Calculations on TmMn6Al6 (Imm2, #44) with DFT (r2SCAN) yield a volume of 15.4 Å³/atom.
Calculations on MgNi5As2 (Immm, #71) with DFT (r2SCAN) yield a volume of 13.1 Å³/atom.
With DFT (r2SCAN), we obtain for Ba3Al10TiO20 (C2/m, #12) a volume of 12.4 Å³/atom.
With hybrid DFT (HSE06), we obtain for MgZrN2 (I41/amd) a volume of 11.3 Å³/atom.
With hybrid DFT (HSE06), we obtain for LiBC4N4 (P-43m) a volume of 16.7 Å³/atom.
With DFT (r2SCAN), we obtain for Pd2Zn (Pnma, #62) a volume of 14.3 Å³/atom.
Calculations on Cu2Zn3(PO4)4 (P1) (no spin) with r2SCAN+U yield a volume of 11.4 Å³/atom.
Calculations on Nb2CuAl3 (P4_332, #212) with DFT (r2SCAN) yield a volume of 15.1 Å³/atom.
With r2SCAN+U, we obtain for CuTi2O2(PO4)2 (P2_1/c, #14) a volume of 11.8 Å³/atom.
Calculations on Sb2TeSe2 (C2/m, #12) with r2SCAN+rVV10 yield a volume of 29.9 Å³/atom. Measurements on Sb2TeSe2 (R3m) find a volume of 28.79 Å³/atom (diffraction).
Calculations on ScTiVO4 (P4_1, #76) with r2SCAN+U yield a volume of 11.7 Å³/atom.
With DFT (r2SCAN), we obtain for Hf4GaN2 (Cmcm) a volume of 14.9 Å³/atom.